When orthorhombic Sr3Ni4As4 (strontium nickel arsenide) [Immm, orthorhombic] is calculated with r²SCAN+rVV10, the energy of formation is -0.8 eV per atom.

We ran r²SCAN on hexagonal Fe3GaGe2 (iron gallium germanide) [P6/mmm, hexagonal] and found that its energy of formation is -0.1 eV per atom.

When hexagonal Ti4N3 (titanium nitride) [P63mc, hexagonal] is calculated with r²SCAN+rVV10, the energy of formation is -1.8 eV per atom.

We ran r²SCAN+rVV10 on triclinic In5SnSb3Te [P1, triclinic] and found that its energy of formation is -0.2 eV per atom.

We ran r²SCAN+rVV10 on tetragonal intermetallic Rb8Na [I4/mmm, tetragonal] and found that its energy of formation is 0.0 eV per atom.

In experiments on Ti2N (P42/mnm), the formation enthalpy is -397.4 kJ/mol (handbook value quoted as experimental). When orthorhombic dititanium nitride (Ti2N) [Cmcm, orthorhombic] is calculated with r²SCAN, the energy of formation is -1.3 eV per atom.

When monoclinic intermetallic InPb3Bi [P21/m, monoclinic] is calculated with r²SCAN+rVV10, the energy of formation is 0.0 eV per atom.

We ran r²SCANh on monoclinic TlLu7Ta8O32 (thallium lutetium tantalum oxide) [C2, monoclinic] and found that its energy of formation is -3.4 eV per atom.

When cubic BiRhS (bismuth rhodium sulfide) [P213, cubic] is calculated with HSE06, the energy of formation is -0.6 eV per atom.

We ran HSE06+D3 on BiSb3S6 [P21/m] and found that its energy of formation is -0.3 eV per atom.

We ran r²SCAN on orthorhombic Hg2CdSeS2 [Cmc21, orthorhombic] and found that its energy of formation is -0.4 eV per atom.

When triclinic Mg15HgZn8Se16S8 [P1, triclinic] is calculated with r²SCANh, the energy of formation is -1.3 eV per atom.

We ran r²SCAN on Sr2Rh3Zn [R-3m] and found that its energy of formation is -0.4 eV per atom.

We ran r²SCAN+rVV10 on cadmium thiogallate (CdGa2S4) and found that its energy of formation is -0.8 eV per atom.

When orthorhombic Ti3C (titanium carbide) [Immm, orthorhombic] is calculated with r²SCAN, the energy of formation is -0.5 eV per atom.

When rhombohedral intermetallic Mg3Rh3Bi [R-3m, rhombohedral] is calculated with r²SCAN, the energy of formation is -0.4 eV per atom.

We ran r²SCAN on double perovskite barium nickel tungstate and found that its energy of formation is -2.6 eV per atom.

We ran r²SCAN+rVV10 on tetragonal Ag2MgSnTe4 (silver magnesium tin telluride) [I-4, tetragonal] and found that its energy of formation is -0.3 eV per atom.

When tetragonal Co9Si4B2 [I-42m, tetragonal] is calculated with r²SCAN, the energy of formation is -0.3 eV per atom.

We ran HSE06 on tetragonal Hg3BeSe4 (mercury beryllium selenide) [I-42m, tetragonal] and found that its energy of formation is -0.4 eV per atom.

When cubic Cs2LiTbCl6 (cesium lithium terbium chloride) [Fm-3m, cubic] is calculated with r²SCAN, the energy of formation is -2.5 eV per atom.

We ran r²SCAN on rhombohedral intermetallic RbSr3Pt8 [R3m, rhombohedral] and found that its energy of formation is -0.8 eV per atom.

We ran HSE06 on orthorhombic Cd(IO3)F [P212121, orthorhombic] and found that its energy of formation is -0.9 eV per atom.

In experiments on B (amorphous), the formation enthalpy is 0.9 kcal/mol (298 K). We ran r²SCAN+rVV10 on orthorhombic elemental boron (B) [Pnnm, orthorhombic] and found that its energy of formation is 0.0 eV per atom.

We ran r²SCAN+rVV10 on monoclinic LaCuTeS [P21/c, monoclinic] and found that its energy of formation is -1.5 eV per atom.

When orthorhombic zirconium monogermanide (ZrGe) [Cmcm, orthorhombic] (non-spin-polarized) is calculated with r²SCAN, the energy of formation is -0.9 eV per atom.

When WOs3 [P63/mmc] is calculated with r²SCAN+rVV10, the energy of formation is 0.0 eV per atom.

When PbSb2O6-type calcium metaantimonate [P-31m, trigonal] is calculated with HSE06, the energy of formation is -1.9 eV per atom.

When tetragonal intermetallic Sc2TiPt3 [P4/mmm, tetragonal] is calculated with GGA-PBEsol, the energy of formation is -1.1 eV per atom.

We ran r²SCAN on La2PdAl4Ge2 [I4/mmm] and found that its energy of formation is -0.7 eV per atom.

We ran r²SCAN on Rh6Sn5B2 [P-62m] and found that its energy of formation is -0.5 eV per atom.

We ran HSE06 on monoclinic Bi4MoSi5O18 [Pm, monoclinic] and found that its energy of formation is -2.2 eV per atom.